Simulation summary

Crystal & Space group & System & Functional & Remark & Result & experiment \\
\hline
MgNi2 & Pnma & - & BEEF-vdW & - & enthalpy of formation -0.10 eV atom⁻¹ & MgNi2 (P63/mmc): formation enthalpy = -55.26 kJ/mol (calorimetry) \\
ZrPt3Ge2Si2 & Pm & - & r²SCAN & - & enthalpy of formation -0.47 eV atom⁻¹ & - \\
Hf3ScP2 & P-4m2 & in the Hf3ScAs2 lattice & HSE & - & electronic DOS in a window of about ±0.2 eV centered on the Fermi energy 0.498 states/eV per atom & - \\
ordered Cd0.5Hg0.5Te & P4/mmm & - & LDA & - & electronic DOS in a window of about ±0.2 eV centered on the Fermi energy 0.451 states/eV per atom; mean Fermi velocity ⟨v_F⟩ 7.511 10⁵ m/s; G_Hill 26.43 GPa; VRH Young's modulus 70.03 GPa; C11 102.0 GPa; C12 64.22 GPa & - \\
Mn & Fm-3m & pressurized to 10 GPa & LDA & - & electronic DOS in a window of about ±0.2 eV centered on the Fermi energy 1.343 states/eV per atom; mean Fermi velocity ⟨v_F⟩ 4.409 10⁵ m/s; enthalpy relative to the P63/mmc phase 23.12 meV per atom & - \\
InGa2TeSe2 & P3m1 & (0001) biaxial strain, ε = -1% & PET-OMAD-S+D3(BJ) (machine-learned potential) & - & strain energy per atom 1.570 meV per atom; mean in-plane normal stress in the tension-positive convention -0.984 GPa & - \\
Fe5Pt4Mn & P4/mmm & - & BEEF-vdW & doubtful: it includes the strain energy of another functional's geometry & enthalpy of formation -0.11 eV atom⁻¹ & - \\
C5H5Br3GaN & P21/c & - & PET-MAD-S 1.6+D3(BJ) (machine-learned potential) & - & enthalpy of formation -0.38 eV atom⁻¹ & - \\
cubic Laves phase NbCo2 & - & -1.2% uniaxial strain parallel to [111] & r2SCAN-L & - & electronic DOS in a window of about ±0.2 eV centered on the Fermi energy 1.583 states/eV per atom; strain energy per atom 2.196 meV per atom; tension-positive uniaxial stress -4.309 GPa & - \\
Sn2Cd3SeTe4 & I4mm & - & GGA-PBEsol & - & enthalpy of formation -0.30 eV atom⁻¹ & - \\
SrScNi2Ga2 & P-3m1 & in the SrScPt2Ga2 lattice & PBEsol+DMFT & - & long-time d-shell moment in the paramagnet (maximum over sites) 0.075 μB; largest instantaneous d-shell magnetic moment 1.011 μB; effective mass enhancement 1.144 & - \\
ZrPo & P6_3/mmc & +0.5% uniaxial strain parallel to [1-100] & HSE & without LO-TO splitting & highest phonon wavenumber at q = 0 (without LO–TO splitting) 178 cm^-1 & - \\